Benchmark for La5B2N6 (C2/m)

Volume
- lab: 15.60 Å³/atom (diffraction)
- calculated, DFT-r2SCAN: 15.58 Å³/atom
- calculated, r2SCAN+rVV10: 15.44 Å³/atom
- calculated, DFT-PBE: 15.65 Å³/atom